DFT results

Within BLYP, ZnNaRbO₂ (I4mm, no. 107) is found to have a cell volume per atom of 21.7 Å3/atom. La₄S₄TeSe (C2/m, no. 12) was studied in AM05, where its cell volume per atom equals 34.1 Å3/atom. Within PBEsol, NiRuMoW (P-1, no. 2) is found to have a cell volume per atom of 13.6 Å3/atom. Within HSE06, Zn₂Ni₂MoTi (P-3m1, no. 164) is found to have a cell volume per atom of 13.0 Å3/atom. TaHf₃P₄ (P3m1, no. 156) was studied in HSE06, where its cell volume per atom equals 17.4 Å3/atom. Hf₃Sb₂ (R-3m, no. 166) was studied in PBEsol, where its cell volume per atom equals 23.3 Å3/atom. Ga3BNAs3 (Pmm2) was studied in r²SCAN+SOC, where its cell volume per atom equals 17.2 Å3/atom. YHf2N3 (P-3m1) was studied in AM05+SOC, where its cell volume per atom equals 12.1 Å3/atom. Within PBEsol, BiZn₄CsAs₂ (P4/mmm, no. 123) (under an applied pressure of 1 GPa) is found to have a cell volume per atom of 23.7 Å3/atom. Experiment gives Ir3Hf (Pm-3m) a volume of 15.23 Å³/atom (diffraction). Ir₃Hf (Pm-3m, no. 221) was studied in PBEsol, where its cell volume per atom equals 15.1 Å3/atom. Sr₂GeO₄ (I4/mmm, no. 139) (+0.5% (001) biaxial strain) was studied in PBEsol, where its cell volume per atom equals 13.0 Å3/atom. Within r²SCAN, Hf₆CNO (P312, no. 149) (uniaxial strain ∥ [1-100]: -4.5%) is found to have a cell volume per atom of 15.2 Å3/atom. N (P63/mmc) (at 0.5 GPa) was studied in rev-vdW-DF2, where its cell volume per atom equals 19.3 Å3/atom. Within r²SCAN, AuNaHPS₄ (P1, no. 1) is found to have a cell volume per atom of 23.4 Å3/atom. In2Ga2AsP3 (Pmm2) was studied in r²SCAN, where its cell volume per atom equals 23.5 Å3/atom. HfZr2TiO8 (I-42m) was studied in r²SCAN, where its cell volume per atom equals 11.0 Å3/atom.